formula	space group	system	expt.	functional	remark	result
CH4 (methane)	I-43m	pressurized to 1.5 GPa	-	PET-OMat-S+D3(BJ) (machine-learned potential)	-	lowest optical phonon at the zone centre (negative if imaginary) 226.4 cm⁻¹
V2MoRh	Fm-3m	-	-	r2SCAN	-	lowest optical phonon at the zone centre (negative if imaginary) 163.2 cm⁻¹; electron-phonon coupling constant λ 1.149; electrons' mean free path at 300 K 1.701 nm
Ca1 Cu1 Sb1	P6_3/mmc	with the lattice vectors of CaCuAs	-	PBEsol	-	lowest optical phonon at the zone centre (negative if imaginary) -49.61 cm⁻¹
Ti2 W1	C2/m	-	-	PBEsol	-	lowest optical phonon at the zone centre (negative if imaginary) 78.93 cm⁻¹
CaO	P63/mmc	-	CaO (Fm-3m): thermal conductivity 14 W/(m K) (ceramic, pore-free), thermal conductivity 30 W/(m K) (300 K)	r2SCAN	-	lowest optical phonon at the zone centre (negative if imaginary) 183.6 cm⁻¹; mean lattice thermal conductivity at 300 K 17.44 W/(m K); lattice thermal conductivity across the c axis at 300 K 16.98 W/(m K); lattice thermal conductivity along the c axis at 300 K 18.35 W/(m K); mean lattice thermal conductivity at 300 K with a single isotope of each element 17.93 W/(m K)
Cd3 Se1 Te3 Zn1	R3m	-1.5% isotropic strain within the (10-10) plane	-	PBEsol	-	lowest optical phonon at the zone centre (negative if imaginary) 21.89 cm⁻¹
NbRuNiAl	F-43m	-	-	HISS	-	lowest optical phonon at the zone centre (negative if imaginary) 137.5 cm⁻¹
Al1 Ga1 In2 P2 Sb2	Cm	-1.6% isotropic strain within the (010) plane	-	r2SCAN	-	lowest optical phonon at the zone centre (negative if imaginary) 42.41 cm⁻¹
Mo1 N4 Ru2 Ti1	P3m1	-	-	PET-OMat-S (machine-learned potential)	-	lowest optical phonon at the zone centre (negative if imaginary) -116.2 cm⁻¹
SnBi4Se7	P-3m1	-	-	r²SCAN+rVV10	-	lowest optical phonon at the zone centre (negative if imaginary) 15.70 cm⁻¹
Cd1 Cu1 O1 S1	P4/nmm	-1.5% isotropic strain within the (100) plane	-	PBEsol	-	lowest optical phonon at the zone centre (negative if imaginary) 19.09 cm⁻¹
Ca2 Si3	Immm	-	-	PBEsol	-	lowest optical phonon at the zone centre (negative if imaginary) 141.0 cm⁻¹; electron-phonon coupling constant λ 0.692; electrons' mean free path at 300 K 5.121 nm
Cd2 Hg1 Te4 Zn1	R3m	-	-	PET-MAD-S 1.6 (machine-learned potential)	-	lowest optical phonon at the zone centre (negative if imaginary) 18.58 cm⁻¹; mean lattice thermal conductivity at 300 K 1.740 W/(m K); lattice thermal conductivity across the c axis at 300 K 2.068 W/(m K); lattice thermal conductivity along the c axis at 300 K 1.082 W/(m K); mean lattice thermal conductivity at 300 K with a single isotope of each element 1.756 W/(m K)
Cs1 H4 K1 Rb2	Cmmm	-	-	rev-vdW-DF2	-	lowest optical phonon at the zone centre (negative if imaginary) 26.78 cm⁻¹
CaGa2S4 (calcium thiogallate)	Cccm	-	-	PBEsol	-	lowest optical phonon at the zone centre (negative if imaginary) 60.51 cm⁻¹; mean lattice thermal conductivity at 300 K 3.188 W/(m K); mean lattice thermal conductivity at 300 K with a single isotope of each element 3.217 W/(m K)
Al1 As2 In2 N1	I-4m2	-	-	HSE06	-	lowest optical phonon at the zone centre (negative if imaginary) 70.72 cm⁻¹
Ge1 Hf2 Nb2 Si1	P4mm	-	-	r2SCAN	-	lowest optical phonon at the zone centre (negative if imaginary) 65.68 cm⁻¹
S1 Se2 Sn4 Te1	Cmmm	-	-	PET-OMat-S (machine-learned potential)	-	lowest optical phonon at the zone centre (negative if imaginary) -40.06 cm⁻¹
C54 TiSi2	Fddd	-1.2% uniaxial strain along [100]	-	MACE-MPA-0 (machine-learned potential)	-	lowest optical phonon at the zone centre (negative if imaginary) 184.1 cm⁻¹
As4 Cd1 Mg1 Pb2	I-4	-	-	PBEsol	-	lowest optical phonon at the zone centre (negative if imaginary) 37.91 cm⁻¹
In2P2S2Te5Se	P1	-	-	r2SCAN	-	lowest optical phonon at the zone centre (negative if imaginary) 29.67 cm⁻¹
Bi2 Eu1 Li3 S6	C2/m	-	-	MACE-MPA-0 (machine-learned potential)	-	lowest optical phonon at the zone centre (negative if imaginary) 46.62 cm⁻¹
O2 Rb1 Sb1	C2/c	-	-	PBEsol	-	lowest optical phonon at the zone centre (negative if imaginary) 53.17 cm⁻¹; mean electronic relative permittivity 3.699; long-wavelength refractive index (mean over directions) 1.923
InAlN2	R-3m	at 12 GPa	-	r2SCAN	-	lowest optical phonon at the zone centre (negative if imaginary) 211.0 cm⁻¹; lattice thermal conductivity across the c axis at 300 K 22.05 W/(m K)
rock-salt indium nitride	-	under uniaxial strain of -1.5% in the [110] direction	-	SevenNet-l3i5 (machine-learned potential)	-	lowest optical phonon at the zone centre (negative if imaginary) 235.8 cm⁻¹
Cd3 Mg2 S3 Te2	R3m	under uniaxial strain of -0.8% in the [11-20] direction	-	r2SCAN	-	lowest optical phonon at the zone centre (negative if imaginary) 24.95 cm⁻¹
ZnMoN2	P63/mmc	-	-	PET-MAD-S 1.6 (machine-learned potential)	-	lowest optical phonon at the zone centre (negative if imaginary) 74.63 cm⁻¹; mean lattice thermal conductivity at 300 K 20.81 W/(m K); lattice thermal conductivity across the c axis at 300 K 27.53 W/(m K); lattice thermal conductivity along the c axis at 300 K 7.356 W/(m K); mean lattice thermal conductivity at 300 K with a single isotope of each element 24.51 W/(m K)
CsHF	C2/m	at 4.5 GPa	-	PBEsol	-	lowest optical phonon at the zone centre (negative if imaginary) 34.68 cm⁻¹; mean electronic relative permittivity 2.642; long-wavelength refractive index (mean over directions) 1.625
corundum-type indium sulfide	-	+1% (10-10) biaxial strain, out-of-plane dimension fixed	-	PET-MAD-S 1.6+D3(BJ) (machine-learned potential)	-	lowest optical phonon at the zone centre (negative if imaginary) 63.82 cm⁻¹
Cd4 Hg1 Se1 Te4	R3m	-0.75% isotropic strain within the (0001) plane	-	SevenNet-l3i5 (machine-learned potential)	-	lowest optical phonon at the zone centre (negative if imaginary) 17.99 cm⁻¹
Mn2Pb3Se2Te3	R3m	-	-	PBEsol	not the ground state	lowest optical phonon at the zone centre (negative if imaginary) 35.44 cm⁻¹
BaPdIn2	Cmcm	-	-	PET-MAD-S 1.6 (machine-learned potential)	-	lowest optical phonon at the zone centre (negative if imaginary) 48.65 cm⁻¹